## TiVO4 (space group Cmmm)
LDA+U results
DOS within ~0.2 eV of E<sub>F</sub>: 0.393 states/eV per atom
spin polarization near E<sub>F</sub>: 100 %
highest spin magnetic moment among all atomic sites: 1.099 μB

## Bi<sub>2</sub>Sb<sub>2</sub>SeTe<sub>5</sub>, 2D sheet, uniaxial strain of +0.75% parallel to the shortest primitive vector
DFT (PBEsol) results
elastic strain energy: 0.262 meV atom⁻¹
uniaxial stress (tension positive): 0.434 N/m

## rocksalt CdS (space group Fm-3m), +3% isotropic strain within the (001) plane
DFT (r2SCAN) results
average volume per atom: 21.1 A^3/atom
observed: unstrained CdS (F-43m): volume = 24.81 Å³/atom (diffraction)

## AlLuO<sub>3</sub> (space group Imma), [100], [010] shear strain component = +4.5%
PBE0@PBE results
computed smallest direct gap: 7.240 eV

## Zn5STe4 (space group R3m)
DFT (LDA) results
CBM effective mass: 0.11 m_0

## GaAl2P3 (space group P3m1)
DFT (PBE) results
min. optical phonon freq. at Γ (imag. as negative): 81.72 cm-1
average high-frequency dielectric constant: 8.926

## ordered Hf<sub>0.75</sub>Zr<sub>0.25</sub>O<sub>2</sub> (space group P-42m)
DFT (PBE) results
average volume per atom: 11.3 A^3/atom

## MoPZr (space group P-62m), +0.8% isotropic strain within the (0001) plane
DFT (PBEsol) results
cell length a: 6.936 Å
unit-cell edge length c: 3.396 Å
mass density: 7.681 g/cm3
mean nearest-neighbor separation: 2.572 Å
minimum first-shell distance around Zr: 2.709 Å
distance from zirconium to the furthest atom in its first coordination sphere: 2.980 Å

## Al<sub>2</sub>GaInN<sub>4</sub> (space group P1)
PET-OMat-S (machine-learned potential) results
E<sub>form</sub>: -0.81 eV per atom

## O<sub>6</sub>ReW (space group P4/mmm), [001], [100] shear strain component = +1.2%
SevenNet-l3i5 (machine-learned potential) results
elastic strain energy: 0.359 meV atom⁻¹
τ<sub>shear</sub>: 0.685 GPa

## Al<sub>6</sub>CoNi<sub>2</sub> (space group I4/mmm)
DFT (PBEsol) results
E<sub>form</sub>: -0.38 eV per atom

## BN (space group F-43m), at 1.5 GPa
DFT (r2SCAN) results
static k value: 6.9
observed: BN (zincblende, F-43m) at ambient pressure: static permittivity = 7.1

## Be<sub>2</sub>HgS<sub>2</sub>Se (space group Imm2)
DFT (PBEsol) results
CBM effective mass: 0.47 m_0

## ordered W<sub>0.875</sub>Mo<sub>0.125</sub> (space group P-4m2), +1.5% [110] uniaxial strain
DFT (r2SCAN) results
average transverse strain: -0.493 %

## ordered PdGe<sub>0.5</sub>Si<sub>0.5</sub> (space group P4/mmm)
PET-OMat-S (machine-learned potential) results
min. optical phonon freq. at Γ (imag. as negative): 54.66 cm-1

## CsFe<sub>2</sub>Pb<sub>9</sub> (space group P6/mmm)
DFT (PBE) results
average volume per atom: 31.4 A^3/atom

## Al<sub>2</sub>Se<sub>3</sub> (space group R3)
MS2 results
computed smallest direct gap: 1.861 eV
observed: Al2Se3 (wurtzite, P63mc): band gap = 3.1 eV (298 K)

## ordered Si<sub>1.5</sub>Ge<sub>1.5</sub>N<sub>4</sub> (space group Pm), [100], [010] shear strain component = +3%
DFT (PBE) results
elastic strain energy: 2.501 meV atom⁻¹
τ<sub>shear</sub>: 2.301 GPa

## 3C-SiC (space group F-43m), +1.5% shear strain between [001] and [110]
DFT (PBE) results
min. optical phonon freq. at Γ (imag. as negative): 766.0 cm-1
average high-frequency dielectric constant: 7.006
static refractive index n(0) averaged over directions: 2.647
observed: unstrained SiC (3C, F-43m): electronic permittivity = 6.38 (298 K), refractive index = 2.7 (300 K)

## ordered InAs<sub>0.25</sub>Sb<sub>0.75</sub> (space group P-4m2), at 3 GPa
DFT (PBE) results
volumetric strain: -6.289 %

## Al<sub>2</sub>HfO<sub>6</sub>Pb (space group Imm2), -3% biaxial (010) strain at constant perpendicular cell length
HSE06@PBE results
computed smallest direct gap: 4.809 eV

## ordered RuBr<sub>1.5</sub>I<sub>1.5</sub> (space group Amm2), +1.2% isotropic strain within the (100) plane
rev-vdW-DF2 results
DOS within ~0.2 eV of E<sub>F</sub>: 0.780 states/eV per atom

## CdHgS2 (space group P3m1), +1.6% biaxial strain in the (10-10) plane
HSE06@PBE results
computed smallest direct gap: 1.038 eV

## WC-type NNb, -0.5% isotropic strain within the (0001) plane
DFT (r2SCAN) results
remark: without LO-TO splitting
top zone-centre optical mode: 540 cm-1